First-principles data

Ir3Ru4 (#156), [11-20] axis strained uniaxially by +1.5% | DFT (PBEsol) | total energy per atom referenced to zero strain 4.860 meV/atom | uniaxial tensile stress (negative in compression) 7.626 GPa | density of states within about 0.4 eV of the Fermi energy 0.881 states/eV per atom
GaPO4 (I-4), +3.6% uniaxial strain along [110] | DFT-LDA | mean atomic volume 14 A^3/atom [measured: unstrained GaPO4 (P3121): volume = 12.60 Å³/atom (173 K, diffraction)]